Computed values

RhRb3H6 in Fm-3m, no. 225, external pressure of 6 GPa | LMBJ | calculated band gap 4.50 eV
paraelectric LiNbO3 in R-3c | DFT (r2SCAN) | calculated band gap 2.97 eV [experiment: LiNbO3 (ferroelectric, R3c): optical gap = 3.78 eV (direct, optical absorption)]
ZnCd5MgTe7 in R3m, no. 160, uniaxial strain ε = +2% along [11-20] | PET-OMAD-S (machine-learned potential) | volume 33.4 Å³ per atom
VMgO3 in R-3, no. 148, in the ferromagnetic phase | r²SCAN+D3(BJ)-ATM | formation energy -2.80 eV per atom
Al2Cu3Nb in P6_3/mmc, no. 194 | SevenNet-0 (machine-learned potential) | shear modulus (Hill average) 16.42 GPa | Young's modulus (Hill average) 47.42 GPa | elastic constant C11 191.5 GPa | elastic constant C12 137.9 GPa | elastic constant C13 108.6 GPa | elastic constant C33 173.4 GPa
iron carbide (Fe3C) in R-3c, no. 167 | DFT-PBEsol | formation energy 0.01 eV per atom [experiment: Fe3C (Pnma): formation enthalpy = 25.1 kJ/mol (298 K)]
NiW3Hf2 in C2, no. 5, external pressure of 8 GPa | HSE12s | calculated band gap 0.00 eV
ZnNaCsS2 in C2/c, no. 15, uniaxial strain ε = -3% along [100] | DFT-PBEsol | hole mass (harmonic mean over directions) 0.773 m_e | energy relative to the unstrained cell 1.075 meV/atom | uniaxial stress, positive in tension -0.401 GPa
Al2LuLaO6 in P-3m1, no. 164, external pressure of 5 GPa | hybrid DFT (HSE06) | calculated smallest direct gap 5.570 eV
In3S4 in P-43m, no. 215 | PET-OMat-S (machine-learned potential) | lowest optical phonon at the zone centre (negative if imaginary) 61.25 cm⁻¹
SnIn2Pt4Ca in R-3m, no. 166 | hybrid DFT (HSE06) | calculated band gap 0.00 eV
ZrCoCu4 in F-43m | EAM (force field) | bulk modulus 144 GPa
wurtzite zinc polonide | DFT (LDA) | volume 30.2 Å³ per atom [experiment: ZnPo (F-43m): volume = 31.39 Å³/atom (diffraction)]
SnGe2Si3N8 in Cc, no. 9 | DFT (r2SCAN) | lattice constant a 8.103 Å | lattice constant b 14.11 Å | lattice constant c 5.880 Å | density 4.549 g/cm³ | mean distance to the nearest neighbour 1.766 Å | β of the conventional cell 91.69 °
Cd6S2Se3Te in Cm, -1.6% biaxial strain in the (001) plane | GW (G₀W₀@r²SCAN) | calculated smallest direct gap 1.264 eV
neodymium cuprate (Nd2CuO4) in I4/mmm, no. 139, external pressure of 6 GPa | PBEsol+DMFT | largest lasting moment of a d shell in the paramagnet 0.172 μB | largest instantaneous moment of a d shell 0.766 μB | mass enhancement of the quasiparticles 1.679
Fe2S3N in C2/m, no. 12, C2/m chemical order, 0% hetero-pairs | hybrid DFT (HSE06) | calculated band gap 0.00 eV
Al2SnZnMg in I4mm, no. 107 | hybrid DFT (HSE06) | density of states within about 0.2 eV of the Fermi level 0.313 states/eV per atom
Co2Ca2N3 in C2/m, no. 12, external pressure of 5 GPa | MVS | density of states within about 0.2 eV of the Fermi level 0.493 states/eV per atom | spin polarisation near the Fermi level 1.08 % | largest spin moment on one atom 1.799 μB
Mg2Cu4SiGeS6Se2 in Cm, at 5 GPa | DFT-PBEsol | mean electron effective mass 0.24 electron masses
Zn4Mn2Sc in I4/mmm, no. 139 | MACE-MPA-0 (machine-learned potential) (remark: not the ground state) | lowest optical phonon at the zone centre (negative if imaginary) 91.49 cm⁻¹
Au2GdSi2 in P4/nmm, no. 129 | DFT (r2SCAN) | calculated band gap 0.00 eV
CeAuOS in Cmme, +3.6% shear strain between [010] and [001] | DFT (r2SCAN) | net magnetic moment 0.23 μB per atom
Ga2Rh in P4/mmm, no. 123 | MACE-MPA-0 (machine-learned potential) | volume 17.2 Å³ per atom